Calculated properties

TaNbS5 in P2/m | HSE06@PBE | theoretical smallest direct gap 1.270 eV
SiGe in P-6m2, -1% biaxial strain in the (10-10) plane | HSE06 | theoretical smallest direct gap 0.915 eV
Sn4SrBa3O12 in Pmm2, -1.2% uniaxial strain parallel to [100] | PBEsol (remark: doubtful) | theoretical smallest direct gap 1.335 eV
Al2GaInP4 in Pmm2 | HSE06@PBE | theoretical smallest direct gap 2.321 eV
InAl3N4 in Cm | HSE06@PBE | theoretical smallest direct gap 3.495 eV
rutile GeO2 in P42/mnm, under 8 GPa pressure | LDA | theoretical smallest direct gap 2.260 eV [lab value: GeO2 (rutile, P42/mnm) at ambient pressure: optical gap = 5.35 eV (direct-allowed transition)]
CsAuSe in Cmcm | PBE+SOC | theoretical smallest direct gap 1.796 eV
ZrHf3O8 in P-42m | PBE | theoretical smallest direct gap 4.572 eV
AlYO3 in R-3c, biaxially strained by +0.5% in the (0001) plane | PW91 | theoretical smallest direct gap 5.059 eV
Al2GaN3 in C222, under 7.5 GPa pressure | HSE06@PBE | theoretical smallest direct gap 4.748 eV [lab value: Al2GaN3 (alloy, P63mc): band gap = 4.87 eV (film, optical transmittance and reflectance)]
GaIn2Se2S, free-standing 2D crystal, uniaxial strain ε_xx = +1.5%, x ∥ shortest lattice vector | LAK | theoretical smallest direct gap 2.339 eV
CaB2SnO6 in R-3 | HSEsol | theoretical smallest direct gap 5.711 eV
AlGa4As4Sb in Imm2, -3.6% uniaxial strain parallel to [001] | PBE0 | theoretical smallest direct gap 1.304 eV
zinc-blende ZnS in F-43m | HSE06 | theoretical smallest direct gap 3.483 eV [lab value: band gap = 3.68 eV (zincblende, 300 K)]
double perovskite Ba2CdWO6 in Fm-3m | PBE | theoretical smallest direct gap 3.354 eV
Sn2GeSi3N8 in Pm, +2.4% uniaxial strain parallel to [001] | r2SCAN | theoretical smallest direct gap 2.304 eV